r²SCAN gives AlGaAsSb (R3m, No. 160) a V/N of 25.9 Å³/atom. MACE-MPA-0+D3(BJ) (machine-learned potential) gives Ba2Bi3SbO8 (Cm) a V/N of 21.3 Å³/atom. EAM (force field) gives CuFe$_2$Ti$_3$ (P4/mmm, No. 123) a V/N of 14.3 Å³/atom. PET-OMat-S (machine-learned potential) gives FeCuSb (P4/nmm, No. 129) a V/N of 16.0 Å³/atom. LDA predicts that TiHfBa$_2$S$_6$ (P4mm, No. 99) has a V/N of 22.3 Å³/atom. PBEsol predicts that Ti$_2$GeWC$_4$ (Cm, No. 8) has a V/N of 12.6 Å³/atom. PBEsol gives Pt$_4$SrBaGeSb$_3$ (I2$_1$2$_1$2$_1$, No. 24) a V/N of 22.4 Å³/atom. r²SCAN+rVV10 gives SbS2 (C2/m) a V/N of 23.9 Å³/atom. r²SCAN+rVV10 gives Ge2SSe (P21/c) a V/N of 22.3 Å³/atom. EAM (force field) predicts that Cu$_6$NiPt$_5$ (Immm, No. 71) has a V/N of 12.4 Å³/atom. r²SCAN+SOC gives Ga$_2$Sc$_5$N$_7$ (C2/m, No. 12) a V/N of 10.9 Å³/atom. PBEsol gives Ga2SSeTe (Cm) a V/N of 25.7 Å³/atom. MACE-MPA-0 (machine-learned potential) predicts that CsRbIn2Br4 (C2) (remark: doubtful: it relaxed to a cell whose proportions differ from the given one's by over 8%) has a V/N of 44.7 Å³/atom. MACE-MPA-0 (machine-learned potential) predicts that CdZnPt$_8$Mg$_6$ (Cmmm, No. 65) has a V/N of 15.9 Å³/atom. r²SCAN predicts that Cu$_2$PtCo (I$\bar{4}$m2, No. 119) has a V/N of 12.5 Å³/atom. r²SCAN predicts that Ag6Cu (Fmmm) has a V/N of 16.5 Å³/atom. HSE06 predicts that BiCa$_2$SbO$_7$ (Imma, No. 74) has a V/N of 13.4 Å³/atom. PBEsol predicts that AgNiCo$_2$ (I4/mmm, No. 139) has a V/N of 12.0 Å³/atom. PBEsol predicts that Mo$_2$V$_3$Ti$_2$ (C2/m, No. 12) has a V/N of 14.4 Å³/atom. LAK predicts that In$_2$MgSiO$_6$ (I4/m, No. 87) has a V/N of 10.2 Å³/atom. EAM (force field) predicts that Au$_5$Cu$_3$ (Amm2, No. 38) has a V/N of 14.6 Å³/atom. r²SCAN predicts that ZnAgAsO$_4$ (I$\bar{4}$, No. 82) has a V/N of 14.6 Å³/atom. PET-MAD-S 1.6 (machine-learned potential) gives YPSe (P21/m) a V/N of 21.5 Å³/atom. MACE-MPA-0 (machine-learned potential) gives Sc2ZrO (Cmmm) a V/N of 17.5 Å³/atom. PET-OMat-S (machine-learned potential) gives Sc$_2$TeSe (P6$_3$/mmc, No. 194) a V/N of 22.8 Å³/atom. r²SCAN predicts that Ga$_2$Cd$_4$AgCuSe$_8$ (Pm, No. 6) has a V/N of 26.1 Å³/atom. In experiments on CaFeO2 (P4/mmm), the volume is 12.69 Å³/atom (diffraction). PBEsol predicts that CaFeO2 (P4/mmm) has a V/N of 11.5 Å³/atom. HSE06 gives Rb2KCu3As2 (No. 166) a V/N of 27.3 Å³/atom. r²SCAN gives Ni$_3$Pt$_3$Mo (P6$_3$/m, No. 176) a V/N of 13.3 Å³/atom. GFN1-xTB (tight binding) predicts that NiIr$_8$ (Immm, No. 71) has a V/N of 15.1 Å³/atom. r²SCAN+rVV10 gives Bi$_2$PbTe$_4$ (C2/m, No. 12) a V/N of 35.0 Å³/atom. r²SCAN gives BaSrSn2N4 (I-4) a V/N of 17.8 Å³/atom.